Crystal	Symmetry	Case	Method	Remark	Result	measured
graphite (carbon)	#194	free-standing 2D crystal, N = 5 layers	DFT-LDA	-	vacuum work function 4.52 eV	C (graphene, P63/mmc): work function 4.6 eV (monolayer)
zinc telluride(10$\bar{1}$0) surface	#181	thickness t = 13.5 Å	DFT (PBEsol)	-	VBM depth below vacuum 4.90 eV	ZnTe (cubic): ionisation energy 5.76 eV (298 K, photoelectric threshold)
zinc monoxide	-	film with its surfaces parallel to the (110) planes, thickness ≈ 9 Å, Fe substituted for the outermost Zn	HSEsol	-	magnetic moment 0.67 Bohr magnetons per atom	-
MoW2S3Te3	-	sheet	DFT (PBE)	doubtful	electron affinity (EA) 4.64 eV	-